{"compound": "In₃P₂As", "space_group": "I4̄m2", "method": "PBE", "calculated widest gap near the Fermi level [eV]": 0.278, "calculated gap between filled and empty levels [eV]": 0.278}
{"compound": "ordered W₀.₅Mo₀.₅S₂", "space_group": "Cm", "method": "PBE+D3(BJ)", "calculated smallest direct gap [eV]": 1.439, "observed": "W0.5Mo0.5S2 (alloy, P63/mmc): smallest direct gap = 1.85 eV (photoluminescence)"}
{"compound": "Zr2TaSi9C12", "space_group": "P31m", "method": "PBEsol", "density [g/cm³]": 4.526, "mean distance to the nearest neighbour [Å]": 1.925, "lattice constant a [Å]": 5.510, "lattice constant c [Å]": 10.61, "mean distance from Ta to its 4 nearest neighbours [Å]": 2.040, "mean distance from Zr to its 4 nearest neighbours [Å]": 2.129}
{"compound": "Ca2AgGe", "space_group": "Amm2", "system": "(010) surface, 3.9 Å film", "method": "PBE", "work function [eV]": 2.3}
{"compound": "wurtzite GaAs", "space_group": "P6₃mc", "system": "neutral As-site vacancy, supercell size: 36 atoms, chemical potential limit: As-rich", "method": "PET-OMat-S+D3(BJ) (machine-learned potential)", "formation energy [eV]": 3.0}
{"compound": "NaBiZr2O6", "space_group": "C2/m", "method": "PBE", "mean distance from Zr to its nearest neighbour [Å]": 1.896}
{"compound": "LiYAlSi₂ (1 0 0)", "space_group": "Imm2", "system": "6.0 Å thick layer", "method": "PBE", "mean distance to the nearest neighbour [Å]": 2.620, "distance between the film's outermost nuclei [Å]": 4.225, "shortest distance between two atoms [Å]": 2.376}
{"compound": "BiTeI", "system": "Si dopant on a Bi site in a sheet, +0.75% in-plane biaxial strain, 8.33% Si doping", "method": "PBE", "net spin moment of the cell [μB]": 1, "largest spin moment on one atom [μB]": 0.184}
{"compound": "ordered In₀.₅Al₀.₅Sb₀.₅As₀.₅ (112̄0)", "space_group": "P3m1", "system": "15.3 Å thick layer", "method": "PBE", "electron affinity [eV]": 4.3}
{"compound": "InAlO₃ (112̄0)", "space_group": "R3c", "system": "7.8 Å thick layer", "method": "HSE06", "ionization energy [eV]": 7.5}
{"compound": "InGa₂N₃", "space_group": "P3m1", "system": "neutral N-site vacancy (site 3 of 6), calculated in a cell of 36 atoms", "method": "PBE", "mean outward shift of the defect site's first shell of neighbours [Å]": -0.009, "largest shift of a host atom [Å]": 0.305}
{"compound": "YInN₂ (1 1 0)", "space_group": "P4/mmm", "system": "4.8 Å thick layer", "method": "PBE", "remark": "doubtful", "density of states within about 0.2 eV of the Fermi level [states/eV per atom]": 0.108}
{"compound": "ordered Mg₀.₅Zn₀.₅O (112̄0)", "space_group": "R3m", "system": "4.9 Å thick layer", "method": "HSE06@PBE", "ionization energy [eV]": 6.9}
{"compound": "Hf₂CuAl₃ (0 1 0)", "space_group": "Cm", "system": "6.4 Å thick layer", "method": "PBEsol", "mean distance to the nearest neighbour [Å]": 2.605, "distance between the film's outermost nuclei [Å]": 4.640, "shortest distance between two atoms [Å]": 2.381}
{"compound": "Cs2BrI", "space_group": "P4/mmm", "system": "(110) surface, 12.4 Å film", "method": "PBE", "ionization energy [eV]": 5.0}
{"compound": "ordered WAsI₀.₅Br₀.₅", "space_group": "Pm", "method": "r2SCAN", "remark": "doubtful: it includes the strain energy of another functional's geometry", "formation energy [eV per atom]": 0.1}